Task: estimate the optB86b-vdW result for ordered Zr₀.₅Ti₀.₅Se₂ (P4̄m2) (under 3 GPa pressure).
Answer: theoretical band-gap energy 0.00 eV

Q: What does GW (G0W0@LDA) give for rutile hafnium oxide?
A: The theoretical band-gap energy is 5.90 eV.
When HfO2 (amorphous) is measured, the band gap is 5.7 eV (electron energy loss spectroscopy).

Task: estimate the DFT (LDA) result for ordered Cd₀.₂₅Hg₀.₂₅Zn₀.₅S (P3m1).
Answer: theoretical band-gap energy 0.74 eV

Q: What does DFT (LDA) give for Sr₂TaPbO₆ (P4/mmm) (under 5 GPa pressure)?
A: The theoretical band-gap energy is 0.00 eV.

Task: estimate the DFT (PBE) result for YBAlN₃ (P2₁).
Answer: theoretical band-gap energy 1.55 eV

Task: estimate the DFT (PBE) result for Ni₃Pd (Pmmn) (magnetic ordering: ferromagnetic).
Answer: theoretical band-gap energy 0.00 eV

Q: What does PBE0@PBE give for ZrSn₃Se₈ (P3̄m1) (under biaxial strain of -0.75% in the (0001) plane)?
A: The theoretical band-gap energy is 1.61 eV.

Q: What does rev-vdW-DF2 give for tantalum pentoxide (Ta₂O₅) (Cmmm) (under biaxial strain of +1% in the (001) plane)?
A: The theoretical band-gap energy is 2.13 eV.
In the lab, unstrained Ta2O5 (Amm2) shows a band gap of 4.0 eV (powder, diffuse reflectance).

Task: estimate the DFT (r2SCAN) result for Nb₃WO₈ (C2/m) (under biaxial strain of -1.5% in the (001) plane).
Answer: theoretical band-gap energy 0.00 eV

Q: What does DFT (PBE) give for PrN₂ (Fm3̄m) (under 6 GPa pressure) (remark: 4f levels left out)?
A: The theoretical band-gap energy is 0.00 eV.

Q: What does DFT (PBE) give for PbZnS₂ (R3̄m) (remark: doubtful: so small a gap may close between the k-points)?
A: The theoretical band-gap energy is 0.06 eV.

Q: What does DFT (r2SCAN) give for PbSnS₂ (R3̄m) (under biaxial strain of +1.5% in the (112̄0) plane)?
A: The theoretical band-gap energy is 0.00 eV.
In experiments on unstrained PbSnS2 (Pnma), the optical gap is 1.05 eV.

Task: estimate the HSE06@PBE result for Al₃B₅N₈ (Pmm2) (under 3 GPa pressure).
Answer: theoretical band-gap energy 4.90 eV

Task: estimate the RPBE+D3 result for ordered ZnS₀.₅Se₀.₅ (P4̄m2).
Answer: theoretical band-gap energy 1.75 eV

Q: What does rVV10 give for copper(I) telluride (Cu₂Te) (Imm2)?
A: The theoretical band-gap energy is 0.00 eV.
As measured, Cu2Te (phase not stated) has an optical gap of 1.04 eV (optical).

Task: estimate the DFT (r2SCAN) result for InGa₂As₃ (Imm2).
Answer: theoretical band-gap energy 0.24 eV

Task: estimate the DFT (LDA) result for GaB₂P₃ (P3m1).
Answer: theoretical band-gap energy 0.00 eV

Q: What does WC give for ScYN2 (P3m1) (on the lattice of ScInN2)?
A: The theoretical band-gap energy is 2.67 eV.

Q: What does GW (G0W0@PBE) give for ordered K₀.₅Na₀.₅I (R3̄m) (under biaxial strain of +1.5% in the (0001) plane)?
A: The theoretical band-gap energy is 5.83 eV.

Task: estimate the DFT (r2SCAN) result for ordered In₀.₇₅Al₀.₂₅As (Pmm2).
Answer: theoretical band-gap energy 0.41 eV

Task: estimate the DFT (PBEsol) result for cubic Laves phase YRh₂ (under biaxial strain of -1.5% in the (001) plane).
Answer: theoretical band-gap energy 0.00 eV

Q: What does optB88-vdW give for TiB (Pnma) (+1.6% biaxial strain in the (001) plane, other dimensions held)?
A: The theoretical band-gap energy is 0.00 eV.
In the lab, unstrained TiB (Pnma) shows a band gap of 0 eV (a metal, no gap).

Task: estimate the WC result for elpasolite Rb₂KInF₆ (under biaxial strain of +3.6% in the (001) plane).
Answer: theoretical band-gap energy 5.34 eV

Q: What does HSE06@PBE give for cubic SrHfO3 (Pm-3m)?
A: The theoretical band-gap energy is 5.51 eV.
Experimentally, SrHfO3 (Pm-3m) has a band gap of 6.1 eV (cubic perovskite).

Q: What does HSE06@PBE give for ordered CdS₀.₅Se₀.₅ (P4̄m2) (under biaxial strain of +3% in the (001) plane)?
A: The theoretical band-gap energy is 1.51 eV.

Q: What does PBE+D3(BJ) give for SnSbCl (P3m1) (under 2 GPa pressure)?
A: The theoretical band-gap energy is 0.00 eV.

Q: What does HSE06@PBE give for LiCdPO4 (I-4) (-0.8% biaxial strain in the (110) plane)?
A: The theoretical band-gap energy is 4.83 eV.

Task: estimate the DFT (PBE) result for WTiO₄ (P4̄2₁m).
Answer: theoretical band-gap energy 0.00 eV

Task: estimate the DFT (r2SCAN) result for ordered Mg₀.₅Cd₀.₅S₀.₂₅Se₀.₂₅Te₀.₅ (Pmm2) (biaxially strained by +1% in the (001) plane, cell otherwise fixed).
Answer: theoretical band-gap energy 1.59 eV

Q: What does DFT (LDA) give for Co₂CuSn (F4̄3m) (under 1.5 GPa pressure)?
A: The theoretical band-gap energy is 0.00 eV.

Q: What does GW (G0W0@PBEsol) give for hafnium germanate (HfGeO₄) (P4/nbm)?
A: The theoretical band-gap energy is 5.96 eV.

Task: estimate the DFT (PBEsol) result for CuSbOSe (R3m) (remark: doubtful: the k-points may have missed a band edge, or a crossing of bands).
Answer: theoretical band-gap energy 0.31 eV